Calculated properties

formula & space group & system & functional & average volume per atom [A^3/atom] & experimental value \\
\hline
RhAl2 & Fm-3m, No. 225 & - & rSCAN & 16.6 & - \\
Mn2FeAl3 & P4/mmm, No. 123 & - & SevenNet-l3i5 (machine-learned potential) & 12.7 & - \\
CoAsS & Pmn2_1, No. 31 & - & DFT (PBEsol) & 14.3 & CoAsS (Pca21): volume 14.49 Å³/atom (diffraction) \\
ordered Sn0.5Ge0.5Si2C2 & Cm, No. 8 & at p = 3 GPa & PET-OMAD-S (machine-learned potential) & 12.8 & - \\
NaPb2F5 & I4/mmm, No. 139 & - & rev-vdW-DF2 & 17.4 & - \\
In2Te & Cmcm, No. 63 & at p = 4 GPa & r2SCAN meta-GGA & 27.8 & - \\
AsOF & P2_1, No. 4 & starting from the P1 structure & SevenNet-0+D3(BJ) (machine-learned potential) & 16.9 & - \\
CsAlSe2 & C2/c & - & HSE06 hybrid DFT & 35.6 & - \\
γ′-Pt3Al & - & -1% biaxial strain parallel to (111) & DFT (PBEsol) & 14.3 & - \\
AgAlSe2 & P-4m2, No. 115 & -1.5% biaxial strain parallel to (001) & r2SCAN meta-GGA & 24.2 & unstrained AgAlSe2 (I-42d): volume 23.83 Å³/atom (diffraction) \\
NaHg & Pmma & at 4 GPa, started as Cmcm & DFT (PBEsol) & 21.3 & NaHg (Cmcm) at ambient pressure: volume 25.26 Å³/atom (diffraction) \\
CaLaCo2Si4 & Amm2, No. 38 & - & N12 & 16.5 & - \\